DFT-r2SCAN predicts that a neutral Zn monovacancy (V_Zn) (site 2 of 4) in Zn7SSe6 (space group Imm2) (28-atom cell) (remark: doubtful) has a net spin magnetic moment per cell of 0.275 Bohr magnetons and a highest spin magnetic moment among all atomic sites of 0.101 Bohr magnetons.

DFT-HSE06 predicts that a neutral vanadium monovacancy (v_V) in Ta2V3Co (space group R-3m) (24-atom cell, from the pure elements) (remark: doubtful: it includes the strain energy of another functional's geometry) has an E_f of 2.68 eV.

HSE06+D3(BJ) gives Bi substituting for Mo (Bi_Mo) (site 1 of 2) in ZrTaMo2S8 (space group Pmm2) (1 in 4) a DOS within ~0.4 eV of EF of 0.268 states/eV per atom.

TM gives a neutral Ni-on-In antisite defect (Ni_In) (next to 6 In, 2 Ni and 6 Rh) in Rh5NiIn6 (space group P2/m) (24-atom cell) a DOS within ~0.4 eV of EF of 0.526 states/eV per atom.

DD-RSH-CAM predicts that S substituting for F (site 3 of 3) in SrGaF5 (space group C2/c) (1 in 20) has a calculated E_gap (HOMO-LUMO) of 5.983 eV, a net spin magnetic moment per cell of 1 Bohr magnetons and a highest spin magnetic moment among all atomic sites of 0.649 Bohr magnetons.

DFT-r2SCAN predicts that WV2O6 (space group P42/mnm) has a DOS within ~0.4 eV of EF of 0.367 states/eV per atom, a spin polarization around the Fermi energy of 99.17 % and a highest spin magnetic moment among all atomic sites of 1.564 Bohr magnetons. In experiments on it, the ordered moment is 0.9 μB (for V, neutron powder diffraction).

DFT-r2SCAN gives Re substituting for W in WMo2Cr (space group P4mm) (1 in 8) a substitution energy E_sub of -0.02 eV.

evGW@r2SCAN predicts that Se substituting for N in RuCd2C6N6 (space group P-31m) (1 in 18) (remark: doubtful) has a calculated largest energy gap near the Fermi level of 2.467 eV.

DFT-r2SCAN gives CsCrVCl6 (space group P312) a unit cell dimension a of 6.281 Å, a lattice constant c of 7.922 Å, a density of 2.752 g cm⁻³, a mean nearest-neighbor separation of 2.507 Å and a minimum atomic pair distance r_min of 2.376 Å.

PET-OMat-S (machine-learned potential) gives V3W6Cr2 (space group C2/m) (remark: without LO-TO splitting) a top zone-centre optical mode of 306 cm-1.

N12 predicts that Cu4Si2Se5S (space group Cm) (remark: doubtful: it includes the strain energy of another functional's geometry) has a ΔHf of -0.27 eV/atom.

DFT-PBEsol gives a neutral Sn monovacancy (V_Sn) (site 2 of 2) in ordered Sn0.125Si0.375Ge0.5 (space group Pm) (32-atom cell, from the pure elements) (remark: doubtful) an E_f of 1.68 eV.

DFT-PBEsol predicts that the (010) surface of RuSb (space group Pnma) (7.6 Å film) has a DOS within ~0.4 eV of EF of 1.074 states/eV per atom.

HSE12 gives a slab model of the (110) surface of Fr2Se (about 15 Å thick, with K for the outermost Fr) an EA of 2.03 eV.

DFT-PBEsol gives La2NiAu2 (space group C2/m) a frequency of the lowest Γ-point optical mode (negative values denote imaginary frequencies) of 35.37 cm-1.

DFT (LDA) gives the (100) face of Ca2Ni2Ge (space group C2/c) (8.9 Å film) a calculated electronic band gap of 0.00 eV.